DFT results

Ti₁₂FeCo₃ (C2/m), (001) in-plane biaxial strain of -3%
functional: r²SCAN
cell volume per atom: 14.3 A^3/atom

BaGe7P12 (R-3), -1% biaxial strain in the (0001) plane
functional: MACE-MPA-0 (machine-learned potential)
cell volume per atom: 21.4 A^3/atom

Ta₂NbW₈ (C2/m), under 3 GPa
functional: GGA-PBEsol
cell volume per atom: 16.0 A^3/atom

rhombohedral KNbO3 (R3m)
functional: MN15
cell volume per atom: 12.7 A^3/atom
experiment: KNbO3 (P4mm): volume 12.98 Å³/atom (diffraction)